rhombohedral ordered CoAsSe₀.₂₅S₀.₇₅ [R3] was studied in PBE0-1/3, where its calculated E_gap equals 2.93 eV. monoclinic Ir₂SeSF₂ [Pm] was studied in r2SCAN+D3(BJ), where its calculated E_gap equals 1.43 eV. Within DFT-HSE06, tetragonal BeO [I4/m] is found to have a calculated E_gap of 8.42 eV. When BeO (wurtzite, P63mc) is measured, the band gap is 10.6 eV. rhombohedral ordered Cd₀.₇₅Hg₀.₂₅S [R3m] was studied in r2SCAN+D4, where its calculated E_gap equals 0.88 eV. monoclinic MgAuF₄ [P2₁/c] was studied in DFT-HSE06, where its calculated E_gap equals 0.00 eV. rhombohedral AgErS₂ [R3̄m] was studied in DFT-PBEsol, where its calculated E_gap equals 0.00 eV. Within HLE17, tetragonal ordered ZnS₀.₅Se₀.₅ [P4̄m2] (+1.6% biaxial strain in the (001) plane) is found to have a calculated E_gap of 2.63 eV. AgPS3 [Immm] was studied in r2SCAN+SOC, where its calculated E_gap equals 1.24 eV.